At the r2SCAN level, substitutional Sb on the Nb site ($\mathrm{Sb_{Nb}}$) (3-fold site) in hexagonal perovskite Ba$_{5}$Nb$_{4}$O$_{15}$ (1 in 4) shows a calculated widest DOS gap near the Fermi level E$_{F}$ of 2.703 eV and a calculated electronic gap between occupied and empty levels of 2.703 eV. When undoped Ba5Nb4O15 (layered perovskite, P-3m1) is measured, the band gap is 3.85 eV.

According to LDA, neutral interstitial Si ($\mathrm{Si_{i}}$) in In$_{2}$SiO$_{5}$ in P-1 (32-atom cell) has a calculated widest DOS gap near the Fermi level E$_{F}$ of 0.956 eV and a calculated electronic gap between occupied and empty levels of 0.956 eV.

At the DD-r²SCANH level, substitutional Ti on the W site ($\mathrm{Ti_{W}}$) in h-WO$_{3}$ in P6/mmm (11.1% Ti) shows a calculated widest DOS gap near the Fermi level E$_{F}$ of 1.155 eV, a calculated electronic gap between occupied and empty levels of 0.244 eV, a total spin moment per cell of 2 μB and a largest atomic spin magnetic moment of 0.440 μB. In the lab, WO3 (P6/mmm) shows a band gap of 2.81 eV (nanostructure, UV-vis diffuse reflectance).

At the B3LYP level, MgLa$_{2}$GeO$_{6}$ in R-3 shows a calculated widest DOS gap near the Fermi level E$_{F}$ of 6.488 eV and a calculated electronic gap between occupied and empty levels of 6.488 eV.

At the r²SCAN+rVV10 level, Ba$_{2}$CdSb$_{2}$ in Cmc2$_{1}$ shows a calculated widest DOS gap near the Fermi level E$_{F}$ of 0.806 eV and a calculated electronic gap between occupied and empty levels of 0.806 eV.

According to HSE06, Cd substituting for Zn in ilmenite-type ZnTiO3 in R-3 (1 in 8) has a calculated widest DOS gap near the Fermi level E$_{F}$ of 4.835 eV and a calculated electronic gap between occupied and empty levels of 4.835 eV. Experimentally, undoped ZnTiO3 (R-3) has a band gap of 3.06 eV.

At the LDA level, substitutional Si on the P site ($\mathrm{Si_{P}}$) (site 1 of 4) in InAl$_{6}$P$_{7}$ in I-4m2 (1 in 14) shows a calculated widest DOS gap near the Fermi level E$_{F}$ of 1.035 eV and a calculated electronic gap between occupied and empty levels of 0.000 eV.

At the HSE06 level, In3Al3As2Sb4 in Cm shows a calculated widest DOS gap near the Fermi level E$_{F}$ of 0.433 eV and a calculated electronic gap between occupied and empty levels of 0.433 eV.

At the HSE06 level, Bi substituting for Sb (site 2 of 2) in B7P3As2Sb2 in R3m (1 in 8) shows a calculated widest DOS gap near the Fermi level E$_{F}$ of 0.657 eV and a calculated electronic gap between occupied and empty levels of 0.657 eV.

At the PBEsol level, BiAs$_{3}$Se$_{6}$ in P2$_{1}$/m shows a calculated widest DOS gap near the Fermi level E$_{F}$ of 0.479 eV and a calculated electronic gap between occupied and empty levels of 0.479 eV.

According to DD-RSH-CAM, substitutional S on the O site ($\mathrm{S_{O}}$) in BaCu$_{2}$O$_{4}$ in I4$_{1}$/a (1 in 16) has a calculated widest DOS gap near the Fermi level E$_{F}$ of 2.065 eV and a calculated electronic gap between occupied and empty levels of 2.065 eV.

According to HSE06, substitutional N on the S site ($\mathrm{N_{S}}$) (site 5 of 6) in Cd$_{3}$HgZn$_{2}$S$_{6}$ in P3m1 (1 in 18) has a calculated widest DOS gap near the Fermi level E$_{F}$ of 1.795 eV and a calculated electronic gap between occupied and empty levels of 0.000 eV.

According to DD-r²SCANH, substitutional Pb on the Na site ($\mathrm{Pb_{Na}}$) (site 2 of 2) in Na$_{2}$CdTiO$_{4}$ in I-4 (10% Pb) has a calculated widest DOS gap near the Fermi level E$_{F}$ of 3.163 eV, a calculated electronic gap between occupied and empty levels of 2.190 eV, a total spin moment per cell of 1 μB and a largest atomic spin magnetic moment of 0.166 μB.

At the r²SCAN50 level, a neutral Cl vacancy defect ($\mathrm{Vac_{Cl}}$) in Cs$_{2}$TlTiCl$_{6}$ in R-3 (30-atom cell) (remark: doubtful) shows a calculated widest DOS gap near the Fermi level E$_{F}$ of 3.695 eV.

At the GW (G₀W₀@r²SCAN) level, substitutional Re on the Hg site ($\mathrm{Re_{Hg}}$) in Cu$_{2}$HgSiS$_{4}$ in Pmn2$_{1}$ (1 in 4) shows a calculated widest DOS gap near the Fermi level E$_{F}$ of 0.350 eV and a calculated electronic gap between occupied and empty levels of 0.350 eV.

At the HISS level, substitutional As on the O site ($\mathrm{As_{O}}$) (site 6 of 8) in LaTiNO$_{2}$ in P1 (12.5% As) (remark: doubtful) shows a calculated widest DOS gap near the Fermi level E$_{F}$ of 1.021 eV.

At the mBEEF level, Ba$_{2}$YAuO$_{6}$ in Fm-3m shows a calculated widest DOS gap near the Fermi level E$_{F}$ of 2.157 eV and a calculated electronic gap between occupied and empty levels of 2.157 eV.

At the PBEsol level, substitutional P on the Sb site ($\mathrm{P_{Sb}}$) (site 2 of 4) in CdAl$_{4}$Sb$_{4}$S in Cm (1 in 12) shows a calculated widest DOS gap near the Fermi level E$_{F}$ of 0.600 eV and a calculated electronic gap between occupied and empty levels of 0.600 eV.

According to PBEsol, Sr2ZnSi2O7 in P-421m has a calculated widest DOS gap near the Fermi level E$_{F}$ of 3.969 eV and a calculated electronic gap between occupied and empty levels of 3.969 eV.

At the HSE06 level, a neutral Rb vacancy defect ($\mathrm{Vac_{Rb}}$) (12-fold site) in Rb$_{3}$NiO$_{2}$ in P4$_{1}$2$_{1}$2 (24-atom cell) (remark: doubtful) shows a calculated widest DOS gap near the Fermi level E$_{F}$ of 0.837 eV.

At the DD-PBE0 level, substitutional Sc on the Ni site ($\mathrm{Sc_{Ni}}$) in ilmenite-type NiTiO$_{3}$ (1 in 8) (remark: not the ground state) shows a calculated widest DOS gap near the Fermi level E$_{F}$ of 2.428 eV, a calculated electronic gap between occupied and empty levels of 0.000 eV, a total spin moment per cell of 13 μB and a largest atomic spin magnetic moment of 1.635 μB.

According to HSE06, RbBr$_{2}$Cl in P-1 has a calculated widest DOS gap near the Fermi level E$_{F}$ of 3.499 eV and a calculated electronic gap between occupied and empty levels of 3.499 eV.

According to HSE06, Cd2Zn2SeTe3 in P-4m2 has a calculated widest DOS gap near the Fermi level E$_{F}$ of 1.639 eV and a calculated electronic gap between occupied and empty levels of 1.639 eV.

At the HSE06 level, a neutral S vacancy (site 1 of 3) in Cd4Hg2S5Te in C222 (24-atom cell) shows a calculated widest DOS gap near the Fermi level E$_{F}$ of 1.995 eV and a calculated electronic gap between occupied and empty levels of 1.995 eV.

At the LDA+U level, Ir substituting for Rh (site 1 of 2) in RhSi3As2 in P1 (1 in 6) shows a calculated widest DOS gap near the Fermi level E$_{F}$ of 0.329 eV and a calculated electronic gap between occupied and empty levels of 0.329 eV.

According to HSE06+D3(BJ), substitutional S on the Te site ($\mathrm{S_{Te}}$) (next to 1 Ga and 2 In) in InGa$_{7}$Te$_{2}$Se$_{6}$ in P1 (1 in 4) has a calculated widest DOS gap near the Fermi level E$_{F}$ of 1.168 eV and a calculated electronic gap between occupied and empty levels of 1.168 eV.

At the HSE06 level, Sn substituting for Al in ScIn2AlN4 in P3m1 (1 in 4) shows a calculated widest DOS gap near the Fermi level E$_{F}$ of 1.370 eV and a calculated electronic gap between occupied and empty levels of 0.000 eV.

According to HSE06, Zn substituting for Ag (site 1 of 2) in Ag2TlAlS4 in I-4 (1 in 8) has a calculated widest DOS gap near the Fermi level E$_{F}$ of 1.418 eV and a calculated electronic gap between occupied and empty levels of 0.000 eV.

According to HISS, alpha-AgGaO$_{2}$ has a calculated widest DOS gap near the Fermi level E$_{F}$ of 2.921 eV and a calculated electronic gap between occupied and empty levels of 2.921 eV. As measured, it has a band gap of 2.4 eV (α).

According to HSE06, substitutional N on the O site ($\mathrm{N_{O}}$) (next to 3 Mg and 3 Zn) in ordered Mg$_{0.25}$Zn$_{0.75}$O in P2$_{1}$/m (1 in 16) has a calculated widest DOS gap near the Fermi level E$_{F}$ of 1.807 eV, a calculated electronic gap between occupied and empty levels of 0.000 eV, a total spin moment per cell of 1 μB and a largest atomic spin magnetic moment of 0.584 μB. When Mg0.25Zn0.75O (alloy, P63mc) is measured, the band gap is 3.83 eV (film, optical absorption).

According to HSE06, Ga substituting for Ge in Ba2FeGe2O7 in P-421m (1 in 8) has a calculated widest DOS gap near the Fermi level E$_{F}$ of 1.665 eV, a calculated electronic gap between occupied and empty levels of 0.125 eV, a total spin moment per cell of 17 μB and a largest atomic spin magnetic moment of 3.759 μB.

At the HSE12 level, a neutral O vacancy (3-fold site) in NiSeO3 in Pnma (40-atom cell) (remark: not the ground state) shows a calculated widest DOS gap near the Fermi level E$_{F}$ of 3.009 eV, a calculated electronic gap between occupied and empty levels of 3.009 eV, a total spin moment per cell of 16 μB and a largest atomic spin magnetic moment of 1.798 μB.